{"compound": "IrZn4C3", "space_group": "P-1", "method": "r²SCAN", "ρ [g/cm3]": 8.12, "energy relative to competing phases [meV atom⁻¹]": 64, "density of states at the Fermi level [per eV per atom]": 0.20}
{"compound": "FeAsTe", "space_group": "P21212", "system": "(110) surface, no spin", "method": "r²SCAN", "surface energy γ [J m⁻²]": 1.1}
{"compound": "ZnSc2S4", "space_group": "Fd-3m", "method": "DD-r2SCANH with spin-orbit coupling", "computed energy band gap [eV]": 1.8, "lab value": "band gap 2.1 eV (powder, 300 K, optical)"}
{"compound": "Hf6MnBi2", "space_group": "P-62m, no. 189", "method": "r²SCAN", "mean atomic volume [Å³ per atom]": 22}
{"compound": "Na2Zn2O3", "space_group": "P4_12_12, no. 92", "method": "r²SCAN", "magnetic moment per atom [μB/atom]": 0.0}
{"compound": "CaCu2O3", "space_group": "C2/c, no. 15", "method": "r²SCAN", "ρ [g/cm3]": 5.18, "cohesive energy per atom [eV/atom]": 4.61}
{"compound": "Mg2FeO2(BO3)", "space_group": "Pbam", "method": "r2SCAN+U", "formation energy from the elements [eV/atom]": -2.6}
{"compound": "Au2Si3Bi", "space_group": "C2/m, no. 12", "method": "r²SCAN", "formation energy from the elements [eV/atom]": 0.0}
{"compound": "Mo7C2", "space_group": "Pmn2_1, no. 31", "method": "r²SCAN", "ρ [g/cm3]": 9.50, "energy relative to competing phases [meV atom⁻¹]": 33, "cohesive energy per atom [eV/atom]": 6.13, "density of states at the Fermi level [per eV per atom]": 0.53}
{"compound": "Bi2CuAlS5", "space_group": "Immm, no. 71", "method": "r2SCAN+rVV10", "magnetic moment per atom [μB/atom]": 0.0}
{"compound": "BaSr5As3", "space_group": "P1, no. 1", "method": "r²SCAN", "formation energy from the elements [eV/atom]": -1.1}
{"compound": "Sc2ZrTc", "space_group": "Cmcm, no. 63", "method": "r²SCAN", "compression modulus [GPa]": 88}